First-principles data

Within r²SCAN, Ti₄MoFe₃ [P4/mmm, tetragonal] is found to have a computed E_gap of 0.0 eV.
ZrTe₂ [P6₃mc, hexagonal] was studied in HSE06, where its computed E_gap equals 0.0 eV.
Within r²SCAN, LaZnAl₂ [Pnma, orthorhombic] is found to have a computed E_gap of 0.0 eV.
Within r²SCAN, Ta₃CrB₈ [P6/mmm, hexagonal] is found to have a computed E_gap of 0.0 eV.
Measurements on As2SeS2 (amorphous) find an optical gap of 2.1 eV. Within HSE06, As2SeS2 [P21/c] is found to have a computed E_gap of 1.8 eV.
V2Pd4Pt3 [C2/m] was studied in r²SCAN, where its computed E_gap equals 0.0 eV.
Within HSE06, KPuO4 [C2/c] is found to have a computed E_gap of 3.2 eV.
La₅Au₂ [C2/c, monoclinic] was studied in r²SCAN, where its computed E_gap equals 0.0 eV.
Within GW (G₀W₀@r2SCAN), GaSi₃C₃N [Pm, monoclinic] is found to have a computed E_gap of 3.9 eV.
C₂₄H₂₄N₁₀O₈Zn [P1̄, triclinic] was studied in HSE06, where its computed E_gap equals 3.2 eV.
Within r2SCAN+U, MgMn₂(PO₄)₂F₂ [P1, triclinic] is found to have a computed E_gap of 1.4 eV.
Within r²SCAN, Ti₂CrRh₅ [Pbam, orthorhombic] is found to have a computed E_gap of 0.0 eV.
Within r2SCAN+U, Rb₂MgVF₆ [Fm3̄m, cubic] is found to have a computed E_gap of 3.4 eV.
K₂Sm₂IrO₇ [R3̄c, rhombohedral] was studied in HSE06 (remark: 4f levels left out), where its computed E_gap equals 1.9 eV.
CsTlSbF₅ [Cmcm, orthorhombic] was studied in HSE06, where its computed E_gap equals 5.4 eV.
Ni2PtSe6 [C2/m] was studied in HSE06, where its computed E_gap equals 0.0 eV.
K2Ca(CO3)2 [R-3m] was studied in HSE06, where its computed E_gap equals 6.3 eV.
Within HSE06, Mg₂CdAs₂ [P3m1, trigonal] is found to have a computed E_gap of 1.0 eV.
Within HSE06, Tb(SeO₃)Cl [Pnma, orthorhombic] (remark: 4f levels left out) is found to have a computed E_gap of 6.0 eV.
CaPbVCl₆ [P3̄1c, trigonal] was studied in r2SCAN+U+rVV10, where its computed E_gap equals 2.8 eV.
Within HSE06, Cs₃EuF₇ [Cm, monoclinic] is found to have a computed E_gap of 0.8 eV.
C₁₄H₁₈N₂OS [P1̄, triclinic] was studied in HSE06, where its computed E_gap equals 4.2 eV.
When Ca2Si5N8 (monoclinic, Cc) is measured, the optical gap is 4.44 eV. Ca2Si5N8 [P21] was studied in r²SCAN, where its computed E_gap equals 3.8 eV.
As measured, Ca3SiO (Pnma) has a band gap of 0.87 eV (powder, diffuse reflectance). Ca₃SiO [Pnma, orthorhombic] was studied in HSE06, where its computed E_gap equals 0.6 eV.